At the r²SCAN with the RPA's correction level, Dy4Cu3Ga in Im-3m shows a mean energy of a set of vacancies with the RPA's correction of 1.45 eV. According to DFT (r2SCAN), Zr5Si3N in P6_3/mcm has a bulk modulus of 158 GPa. At the r²SCAN+U level, KMnO2 in C2/m shows a magnetic moment of 0.0 μB per atom. At the G₀W₀@r²SCAN level, open-framework Si (Si24) (start: r²SCAN) shows a least direct gap by G0W0 from r2SCAN of 1.21 eV and an excess of the least direct gap over the band gap by G0W0 from r2SCAN of 0.05 eV. Experimentally, it has a smallest direct gap of 1.39 eV (powder, optical absorption edge). At the DFT (r2SCAN) level, D019 Mn3Ge shows an energy of the cheapest swap of two unlike atoms of 1.20 eV. At the r²SCAN+rVV10 level, Bi14Te13S8 in R3 shows a formation energy of -0.3 eV per atom. At the r²SCAN+rVV10 level, RbLiSnF6 in P-31c shows a volume of 16 Å³ per atom. At the PBE0 level, Sr24Ca7CdO32 in R3m (spin-paired calculation) shows a density of 4.78 g/cm³.